Calculated properties

| Formula | Symmetry | Case | Theory | Result | experimental value |
|---|---|---|---|---|---|
| B2 MgAu | - | - | BLYP | bulk modulus K 85 GPa | - |
| NiCu4 | C2/m | - | PET-MAD-S 1.6 (machine-learned potential) | cell volume per atom 11.2 Å³ per atom | - |
| monoclinic InSc3YN5 | Cm | +2.4% uniaxial strain along [010] | DFT-LDA | directional harmonic mean hole mass ⟨1/mh*⟩⁻¹ 0.562 mₑ; E_strained − E_unstrained 7.126 meV atom⁻¹; uniaxial stress (tension positive) 8.121 GPa | - |
| monoclinic CuCo7Nb4 | P2/m | +1.5% uniaxial strain along [001] | DFT (PBEsol) | density of states within about 0.4 eV of the Fermi energy 1.462 states/eV per atom; E_strained − E_unstrained 2.364 meV atom⁻¹; uniaxial stress (tension positive) 3.822 GPa | - |
| cubic K2TeBrF6 | Fm-3m | at 2 GPa | DFT (PBEsol) | density of states within about 0.2 eV of the Fermi energy 0.342 states/eV per atom | - |
| K2ZnO2 | Immm | - | PBEsol+U | calculated band-gap energy 0.74 eV | - |
| C | Fd-3m | at 8 GPa | GW (G₀W₀@PBE) | calculated lowest direct bandgap 7.432 eV | C (Fd-3m) at ambient pressure: smallest direct gap = 7.3 eV (ultraviolet reflectance with Kramers-Kronig analysis) |
| rhombohedral IrSr3LiO6 | R-3c | +1% biaxial strain in the (0001) plane | CHGNet 0.3.0 (machine-learned potential) | cell volume per atom 14.2 Å³ per atom | - |
| cubic perovskite lanthanum aluminum oxide | - | -0.5% biaxial strain in the (001) plane | DFT (PBEsol) | crystal density 6.686 g/cm3; mean NN distance 2.033 angstrom; shortest Al–neighbor distance in the first coordination shell 1.874 angstrom; longest Al–neighbour distance in the first coordination sphere 1.890 angstrom; lattice strain Δd/d0 of the (001) planes 0.357 % | unstrained LaAlO3 (pseudocubic perovskite, R-3c): density = 6.51 g/cm³ (single crystal, 298 K) |
| In2TeSe | R3m | - | PBE+D3(BJ) | second-order elastic constant C44 11.04 GPa | - |
| trigonal ordered Ga0.75Al0.25N | P3m1 | +1% biaxial strain in the (0001) plane | GW (G₀W₀@PBE) | calculated band-gap energy 3.46 eV | Ga0.75Al0.25N (alloy, P63mc): band gap = 3.95 eV (film, 106 nm, 300 K, spectroscopic ellipsometry) |
| LaYAlScO6 | R3 | - | PW91 | lowest q = 0 optical phonon frequency ν_opt (minus sign if imaginary) 119.5 cm^-1 | - |